Calculated properties

graphite (carbon) (#194) ([112̄0] axis strained uniaxially by -4.5%) was studied in r2SCAN+rVV10, where its volume equals 8 Å³ per atom. Measurements on unstrained C (P63/mmc) find a volume of 8.82 Å³/atom (diffraction). Al₂AsP (#166) was studied in GGA-PBEsol, where its elastic constant C13 equals 70.22 GPa, its elastic constant C33 equals 150.5 GPa, its elastic constant C44 equals 57.88 GPa, its Drude plasma energy ħω_p averaged over directions equals 5.460 eV, its ωp (basal plane) equals 5.583 eV and its Drude plasma energy ħω_p along the c axis equals 5.207 eV.